DFT results

formula & system & theory & remark & volume [Å³ per atom] & observed \\
\hline
tetragonal O₃PbTi & (001) biaxial strain, ε = +2% & PET-OMat-S (machine-learned potential) & doubtful: it relaxed to a cell whose proportions differ from the given one's by over 8% & 13.9 & unstrained O3PbTi (P4mm): volume = 12.68 Å³/atom (298 K, diffraction) \\